Computed values

Compound & Space group & measured & Theory & Mean atomic volume [Å³/atom] \\
\hline
Fe2CoGa & F-43m & Fe2CoGa (Fm-3m): volume = 11.99 Å³/atom (diffraction) & r²SCAN & 12 \\